First-principles data

CoC6N6H8O2 (C2/m), neutral H vacancy (VH) (site 2 of 3), 46-site supercell | DFT (r2SCAN) | computed largest eigenvalue gap in the neighborhood of the Fermi level 1.083 eV | computed gap between the highest occupied and lowest unoccupied levels 0.142 eV
Sn4GeS4Se6 (P3m1) | r2SCAN+D3(BJ)-ATM | computed largest eigenvalue gap in the neighborhood of the Fermi level 0.277 eV | computed gap between the highest occupied and lowest unoccupied levels 0.277 eV
CoC4N2H8O4 (C2/m), neutral C vacancy (VC) (3-fold site), 38-site supercell | SCAN+rVV10 | computed largest eigenvalue gap in the neighborhood of the Fermi level 1.616 eV | computed gap between the highest occupied and lowest unoccupied levels 1.616 eV
TaCl4 (C2/m) | HSE06+D3(BJ) | computed largest eigenvalue gap in the neighborhood of the Fermi level 2.163 eV | computed gap between the highest occupied and lowest unoccupied levels 2.163 eV
M'-YTaO4 (P2/c), Ag substituting for Ta, 1 in 4 | r2SCAN+D3(BJ)-ATM | computed largest eigenvalue gap in the neighborhood of the Fermi level 3.057 eV | computed gap between the highest occupied and lowest unoccupied levels 0.915 eV [expt.: YTaO4 (P2/c): optical gap = 5.1 eV (at an unstated temperature, from absorption and luminescence, on a powder)]
Cu2Te2O5Cl2 (P-4), Br incorporated on the Cl sublattice (BrCl), on 1 of 8 sublattice sites | HSEsol (remark: not the ground state; doubtful) | computed largest eigenvalue gap in the neighborhood of the Fermi level 2.908 eV
Pb7S3Se4 (C2/m), neutral Pb vacancy (next to 2 S and 4 Se), 28-atom cell | hybrid DFT (HSE06) | computed largest eigenvalue gap in the neighborhood of the Fermi level 0.997 eV | computed gap between the highest occupied and lowest unoccupied levels 0.000 eV
CsNa2SbSe4 (I-42m), neutral Sb-on-Na antisite (SbNa), 32-site supercell | B3PW91 (remark: doubtful) | computed largest eigenvalue gap in the neighborhood of the Fermi level 1.305 eV
Zn4P6N12Se (I-43m), C incorporated on the N sublattice (CN), on 1 of 24 sublattice sites | hybrid DFT (HSE06) | computed largest eigenvalue gap in the neighborhood of the Fermi level 2.845 eV | computed gap between the highest occupied and lowest unoccupied levels 2.456 eV | net spin magnetic moment per cell 1 μ_B | largest single-site spin moment (m_max) 0.446 μ_B
SiO2 (C2/m), P incorporated on the Si sublattice (PSi) (site 1 of 3), on 1 of 12 sublattice sites | hybrid DFT (HSE06) | computed largest eigenvalue gap in the neighborhood of the Fermi level 4.173 eV | computed gap between the highest occupied and lowest unoccupied levels 2.669 eV | net spin magnetic moment per cell 1 μ_B | largest single-site spin moment (m_max) 0.126 μ_B [expt.: undoped SiO2 (phase not stated): band gap = 8.8 eV]
W2S3Te (P2/m), neutral S vacancy (VS) (site 2 of 3), 24-site supercell | HSE06+D3(BJ) | computed largest eigenvalue gap in the neighborhood of the Fermi level 0.735 eV | computed gap between the highest occupied and lowest unoccupied levels 0.735 eV
rhombohedral BaTiO3 (R3m), Si incorporated on the Ti sublattice (SiTi), 25% Si substitution | DFT-LDA | computed largest eigenvalue gap in the neighborhood of the Fermi level 2.932 eV | computed gap between the highest occupied and lowest unoccupied levels 2.932 eV [expt.: undoped BaTiO3 (tetragonal, P4mm): band gap = 3.2 eV (approximate)]
Cd3Zn5Se4Te4 (Cm), Au substituting for Cd (site 1 of 3), 1 in 9 | hybrid DFT (HSE06) (remark: doubtful: the run may have ended in a false, metastable or unconverged electronic or spin state) | computed largest eigenvalue gap in the neighborhood of the Fermi level 0.580 eV | computed gap between the highest occupied and lowest unoccupied levels 0.000 eV | net spin magnetic moment per cell 0.000 μ_B | largest single-site spin moment (m_max) 0.000 μ_B
In2TiF6 (C2/m), S incorporated on the F sublattice (SF) (site 1 of 2), on 1 of 18 sublattice sites | hybrid DFT (HSE06) (remark: doubtful: a hybrid seldom loses a moment, so this one has probably kept a false state from its start) | computed largest eigenvalue gap in the neighborhood of the Fermi level 1.276 eV | computed gap between the highest occupied and lowest unoccupied levels 0.000 eV | net spin magnetic moment per cell 0.000 μ_B | largest single-site spin moment (m_max) 0.000 μ_B
In4GaAlN6 (P3), neutral N vacancy (VN) (next to 1 Al and 3 In), 36-site supercell | r2SCAN+D3(BJ) | computed largest eigenvalue gap in the neighborhood of the Fermi level 1.659 eV | computed gap between the highest occupied and lowest unoccupied levels 0.000 eV
BaGa4O7 (Pmn21) | DFT (r2SCAN) | computed largest eigenvalue gap in the neighborhood of the Fermi level 3.491 eV | computed gap between the highest occupied and lowest unoccupied levels 3.491 eV